Calculated properties

## Sb in Im-3m
PET-OMat-S (machine-learned potential) results
mean atomic volume: 27.3 Å3/atom
experiment: Sb (R-3m): volume 30.21 Å³/atom (299 K, diffraction)

## TiK₂F₆ in #164
SCAN results
mean atomic volume: 14.1 Å3/atom
experiment: volume 14.63 Å³/atom (diffraction)

## zinc-blende CdTe in F-43m
bond-order (force field) results
mean atomic volume: 34.1 Å3/atom
experiment: volume 34.01 Å³/atom (diffraction)

## ZnLi₂Si₃ in #156
SevenNet-l3i5 (machine-learned potential) results
mean atomic volume: 15.6 Å3/atom